Q: What does MACE-MPA-0+D3(BJ) (machine-learned potential) give for tetragonal BaTiO₃ (P4mm)?
A: The volume is 13 Å³ per atom.
When it is measured, the volume is 12.86 Å³/atom (diffraction).

Q: What does PET-MAD-S 1.6 (machine-learned potential) give for Ga₂CO (P3m1) (at 5 GPa)?
A: The volume is 12 Å³ per atom.